Simulation summary

Q: What does DFT (PBE) give for tetragonal CeCs2I6 (P4/mnc) (spin polarisation off)?
A: The ρ is 4.20 g/cc and the crystal binding energy relative to isolated atoms is 2.92 eV/atom.

Task: estimate the r2SCAN meta-GGA result for orthorhombic U3BC3 (Cmcm).
Answer: average volume per atom 14 Å³ per atom

Q: What does DFT (PBE) give for monoclinic indium zinc sulfide (C2/c)?
A: The average volume per atom is 27 Å³ per atom.
In experiments on ZnIn2S4 (R3m), the volume is 22.65 Å³/atom (diffraction).

Q: What does HSE06 hybrid DFT give for Th3Zr2Pt5Sn5 (C2)?
A: The calculated bandgap is 1.1 eV.

Q: What does r2SCAN meta-GGA give for BaAs2O6 (P-31m)?
A: The average volume per atom is 14 Å³ per atom.

Task: estimate the r2SCAN+U result for GaAl2CrO6 (R3).
Answer: ρ 4.96 g/cc

Q: What does r2SCAN meta-GGA give for tetragonal Fe4ThAs2 (P42/mnm)?
A: The calculated bandgap is 0.0 eV.

Task: estimate the r2SCAN+rVV10 result for orthorhombic TaTlS3 (Pnma).
Answer: bulk modulus B0 41 GPa